| Formula | Symmetry | Case | Theory | Remark | Result | experimental value |
|---|---|---|---|---|---|---|
| AlAuCa | Pnma | (101) slab | DFT (PBE) | - | work function φ 2.82 eV | - |
| copper(I) iodide (CuI) | Pbam | Te substitutional on I (TeI) | the study of a defect (r2SCAN+rVV10, against HSE06's band edges) | - | formation energy of the defect with the Fermi level at mid-gap, under growth conditions that favour it 0.01 eV | - |
| lutetium oxyfluoride (LuOF) | F-43m | (331) slab | DFT (r2SCAN) | - | surface energy 1.09 J m-2 | - |
| Pt2IrGa | P4/nmm | (001) surface | DFT (r2SCAN) | - | work function φ 5.33 eV | - |
| LaTiSbO6 | P312 | temperature: 300, carriers: electrons, doping: 19 | phonons at Γ and the response to a field (r2SCAN+rVV10) | - | static relative permittivity supplied to AMSET 20.8; effective POP energy 55 meV | - |
| Rh6MgAs4 | P-6m2 | - | DFT (r2SCAN) | - | magnetic moment 0.00 Bohr magnetons per atom | - |
| BaB4N4Te | P21/m | - | r2SCAN+rVV10 | - | cell volume per atom 15.1 Å³ per atom | - |
| InCu4Tb | F-43m | - | DFT (r2SCAN) | - | ρ 9.49 g/cc; density of states at the Fermi level 0.03 per eV per atom | - |
| BeCaGe | P4/nmm | - | r2SCAN+rVV10 | - | ρ 3.65 g/cc; energy relative to the most stable decomposition products 64 meV per atom; cohesive energy (E_coh) 3.85 eV per atom; density of states at the Fermi level 0.10 per eV per atom | - |
| Ga3RuHf | Pm-3m | - | DFT (r2SCAN) | - | E_form -0.47 eV per atom | - |
| PdCs2I4 | P4/mmm | - | r2SCAN+rVV10 | - | ρ 4.26 g/cc; energy relative to the most stable decomposition products 33 meV per atom; cohesive energy (E_coh) 2.80 eV per atom | - |
| CdCa3S4 | Pm-3m | - | r2SCAN+rVV10 | - | magnetic moment 0.00 Bohr magnetons per atom | - |
| BaBe3O4 | P-62c | - | r2SCAN+rVV10 | - | ρ 4.42 g/cc; energy relative to the most stable decomposition products -6 meV per atom; cohesive energy (E_coh) 6.15 eV per atom | - |
| Ag2ZrCl6 | R-3 | - | r2SCAN+rVV10 | - | ρ 3.99 g/cc; energy relative to the most stable decomposition products 10 meV per atom; cohesive energy (E_coh) 3.74 eV per atom | - |
| CuGaSe2 doped to 10^19 cm⁻³ with lithium and prepared at a growth temperature of 600 °C, a copper share of 1 and an anion share of 1 | - | - | VASP (PBEsol) | a lower limit | log10 of the solid solubility limit in atoms/cm³ 21.50 | - |
| SiO2 chabazite framework at a temperature of 290 K and a pressure of 1 bar | - | - | PBE-D3(BJ) | - | framework energy above the quartz analogue 14.2 kJ/mol per T | - |
| potassium tin tribromide (KSnBr3) | R-3 | - | r2SCAN+rVV10 | - | E_form -1.27 eV per atom | - |
| FeGaO2Cl2 | P21 | - | r2SCAN+U | - | cell volume per atom 21.1 Å³ per atom | - |
| Cu3LaBa | R-3m | (0001) slab | DFT (r2SCAN) | - | surface energy 0.26 J m-2 | - |
| YSbS | I4/mmm | (110) surface, another cut | r2SCAN+rVV10 | - | surface energy 0.66 J m-2 | - |
| Cd-doped GaP (1.2×10¹⁵ cm⁻³) under +0.52% strain | - | - | VASP (PBEsol) | - | dopant binding energy EB 58.6 meV; root-mean-square radius 2.01 nm | - |
| ⅓ CF3 + ⅓ CH3 + ⅓ CN on Ge(111) | - | - | DFT (PBEsol) | counted from the hydrogen-terminated face | change in surface stress -0.644 N/m | - |
| Cu4PtSm | F-43m | interstitial H atom (H_i) | DFT (r2SCAN) | 4f moments left out | single-atom hydrogen binding energy in the host 0.12 eV; volume change on inserting one H atom 3.5 Å³; change in total cell magnetisation on addition of one hydrogen atom 0.00 Bohr magnetons | - |
| monazite-type BiPO4 | P21/c | - | DFT (r2SCAN) | - | self-trapping energy for holes 0.68 eV; energy of the self-trapped hole level above the valence band maximum 2.01 eV | - |
| PbSrTeO6 | P312 | (0001) slab | band alignment in G0W0 (on r2SCAN's bands) | - | G₀W₀ ionisation potential (IP) 6.57 eV; G0W0 electron affinity of the most stable surface 2.59 eV | - |
| SnPd4 | I4/m | - | DFT (r2SCAN) | - | calculated band gap Eg 0.00 eV | - |
| RbLiF2 | C2/c | - | DFT (r2SCAN) | - | magnetic moment 0.00 Bohr magnetons per atom | - |
| Ge2ON2 | Cmc21 | - | hybrid DFT (HSE06) | - | magnetic moment 0.00 Bohr magnetons per atom | - |
| zirconium nitride fluoride (ZrNF) | Pmmn | - | DFT (r2SCAN) | - | magnetic moment 0.00 Bohr magnetons per atom | - |
| Y2Ru2Al | Immm | (110) surface | RPBE | on (110), nearest to Al and Ru | dissociative adsorption barrier of gas-phase N2 (RPBE) 0.17 eV; dissociation barrier of adsorbed N2 (RPBE) 1.25 eV; RPBE transition-state energy for N2 dissociation 0.17 eV; E_ads(dissociated N2, adjacent fragments, RPBE) -1.52 eV | - |
| TiN (2 nm) with Y + S at the Σ5(210) GBs | - | - | Our DFT code (PBE) with saddles | - | log₁₀ of the time to failure in hours -0.23; dissolution energy of Cu 0.582 eV; activation energy for copper migration 0.832 eV; γGB 0.538 J m-2 | - |
| Rh2CaB2 | Fddd | - | DFT (r2SCAN) | - | cell volume per atom 14.4 Å³ per atom | volume = 14.29 Å³/atom (diffraction) |